Calculated properties

Within HSE06, a (11$\bar{2}$0)-oriented surface of Pb$_{2}$STe (space group R3m, #160) (12.8 Å film) is found to have an E$_{vac}$ − E$_{CBM}$ of 3.32 eV.
Within LDA, a sheet of GeO is found to have an E$_{vac}$ − E$_{CBM}$ of 3.22 eV.
Within HISS, a (010)-oriented surface of AuAgK$_{2}$S$_{2}$ (space group C2/m, #12) (6.3 Å film) is found to have an E$_{vac}$ − E$_{CBM}$ of 2.18 eV.
A (100) film of Sr2In2O5 (about 14 Å thick (on the ordered crystal's own axes), with Pb for the outermost Sr) was studied in rev-vdW-DF2, where its E$_{vac}$ − E$_{CBM}$ equals 3.29 eV.
A (101)-oriented surface of Ga$_{2}$Ca$_{3}$O$_{6}$ (space group I4/mmm, #139) (7.4 Å film) was studied in HSE06, where its E$_{vac}$ − E$_{CBM}$ equals 2.80 eV.
A (100)-oriented surface of Zn$_{3}$Cd$_{2}$S$_{4}$Se (space group Imm2, #44) (5.9 Å film) was studied in PBEsol, where its E$_{vac}$ − E$_{CBM}$ equals 3.95 eV.
Within r2SCAN, a (100)-oriented surface of RhAsP (space group P2$_{1}$/c, #14) (10.9 Å film) is found to have an E$_{vac}$ − E$_{CBM}$ of 5.14 eV.
A two-dimensional (2D) nanosheet of IrPS$_{3}$Se (space group C2/m, #12) (1 layer) was studied in TASK, where its E$_{vac}$ − E$_{CBM}$ equals 3.90 eV.
Within r2SCAN, Pb substituting for Sn in a sheet of SnPt2Se6 (1 in 4) is found to have an E$_{vac}$ − E$_{CBM}$ of 4.64 eV.
A (110)-oriented surface of Ba$_{4}$SbBr$_{5}$ (space group C2/m, #12) (19.0 Å film) was studied in HSE12, where its E$_{vac}$ − E$_{CBM}$ equals 1.96 eV.
The (11-20) surface of Al4N2PAs (space group P3m1) (8.8 Å film) was studied in HLE17, where its E$_{vac}$ − E$_{CBM}$ equals 4.34 eV.
A (0001)-oriented surface of NiGeO$_{3}$ (space group R$\bar{3}$, #148) (4.5 Å film) was studied in PBEsol, where its E$_{vac}$ − E$_{CBM}$ equals 4.71 eV.
Within PBEsol+D3, a (010)-oriented surface of ZnCdMgSe$_{3}$ (space group Imm2, #44) (4.2 Å film) is found to have an E$_{vac}$ − E$_{CBM}$ of 3.53 eV.
Within r2SCAN, a (100)-oriented surface of ZrS$_{2}$ (space group P2$_{1}$/m, #11) (14.4 Å film) is found to have an E$_{vac}$ − E$_{CBM}$ of 4.84 eV.
The (010) surface of In4AlP2Sb3 (space group Imm2) (4.4 Å film) was studied in HSE06, where its E$_{vac}$ − E$_{CBM}$ equals 3.84 eV.
Within PBEsol, a (001)-oriented surface of BiPtSb (space group P2$_{1}$3, #198) (6.6 Å film) is found to have an E$_{vac}$ − E$_{CBM}$ of 4.38 eV.
A (100)-oriented surface of Al$_{2}$In$_{3}$PAs$_{4}$ (space group Imm2, #44) (4.1 Å film) was studied in HSE06, where its E$_{vac}$ − E$_{CBM}$ equals 3.39 eV.
A (110)-oriented surface of Cd$_{2}$OSe (space group Cmc2$_{1}$, #36) (10.8 Å film) was studied in LDA (remark: doubtful: the cells may differ in a second way, such as a distortion that only some of them made, so their differences needn't come from the stated change), where its E$_{vac}$ − E$_{CBM}$ equals 5.02 eV.
Within HSEsol, a (110)-oriented surface of K$_{4}$CsH$_{5}$ (space group C2/m, #12) (11.5 Å film) is found to have an E$_{vac}$ − E$_{CBM}$ of 0.80 eV.
Within optB86b-vdW, a (11$\bar{2}$0)-oriented surface of Cu$_{2}$MgSe$_{2}$ (space group R$\bar{3}$m, #166) (3.9 Å film) is found to have an E$_{vac}$ − E$_{CBM}$ of 3.78 eV.
A two-dimensional (2D) nanosheet of NiMnS$_{4}$ (space group C2/m, #12) (1 layer) was studied in HSE06, where its E$_{vac}$ − E$_{CBM}$ equals 5.40 eV.
A slab cut parallel to the (11$\bar{2}$0) plane of ZnSnSbBi (about 9 Å thick (on the ordered crystal's own axes), with P for the outermost Bi) was studied in BEEF-vdW, where its E$_{vac}$ − E$_{CBM}$ equals 4.62 eV.
Within PBEsol+D3, a slab cut parallel to the (100) plane of Zn$_{2}$BeTe$_{3}$ (about 8 Å thick ({110} on the underlying cubic axes), with Se for the outermost Te) is found to have an E$_{vac}$ − E$_{CBM}$ of 3.67 eV.
Within r²SCAN+D3(BJ), a sheet of ZrSe2 (space group P-6m2) (2 layers) is found to have an E$_{vac}$ − E$_{CBM}$ of 5.58 eV. When ZrSe2 (P-3m1) is measured, the electron affinity is 5.02 eV ((001) face, photoemission threshold minus known band gap).
Within vdW-DF-cx, a (010)-oriented surface of WBaN$_{3}$ (space group C2/m, #12) (3.9 Å film) is found to have an E$_{vac}$ − E$_{CBM}$ of 1.69 eV.
A two-dimensional (2D) nanosheet of beta-CuI (space group P$\bar{3}$m1, #164) (1 layer) was studied in HISS+SOC, where its E$_{vac}$ − E$_{CBM}$ equals 2.12 eV. In experiments on CuI (F-43m), the electron affinity is 3 eV.
A (001)-oriented surface of antiperovskite Sr$_{3}$GeO (space group Pnma, #62) (7.1 Å film) was studied in r2SCAN, where its E$_{vac}$ − E$_{CBM}$ equals 1.77 eV.
Within r²SCAN+rVV10, a sheet of Sn2O3 (space group R-3) (1 layer) is found to have an E$_{vac}$ − E$_{CBM}$ of 2.48 eV.
Within HSE06, the (11-20) surface of Na4BaAs2 (space group R-3m) (12.5 Å film) is found to have an E$_{vac}$ − E$_{CBM}$ of 2.65 eV.
Within HSE06+D3, a two-dimensional (2D) nanosheet of Li$_{2}$TeI$_{6}$ (space group R$\bar{3}$, #148) (2 layers) is found to have an E$_{vac}$ − E$_{CBM}$ of 4.06 eV.
A (11$\bar{2}$0)-oriented surface of CuKTe (space group P$\bar{6}$m2, #187) (19.7 Å film) was studied in HSE06, where its E$_{vac}$ − E$_{CBM}$ equals 2.35 eV.
Within LDA, a two-dimensional (2D) nanosheet of ZnPb$_{2}$O$_{2}$Cl$_{2}$ (space group C2/m, #12) (2 layers) is found to have an E$_{vac}$ − E$_{CBM}$ of 3.29 eV.